First-principles data

Q: What does DFT (r2SCAN) give for ScAgSn [F-43m]?
A: The V/N is 22.7 Å³ per atom.
Measurements on ScAgSn (P-62m) find a volume of 20.94 Å³/atom (293 K, diffraction).

Task: estimate the r2SCAN+U result for Mn2CrTaO6 [R3, No. 146].
Answer: formation energy from the elements -2.53 eV atom⁻¹

Task: estimate the r2SCAN+rVV10 result for molybdomenite (lead selenite).
Answer: elastic shear modulus 22 GPa and tensile modulus 59 GPa

Task: estimate the DFT (PBE) result for CsPO3 [Pnma].
Answer: V/N 20.9 Å³ per atom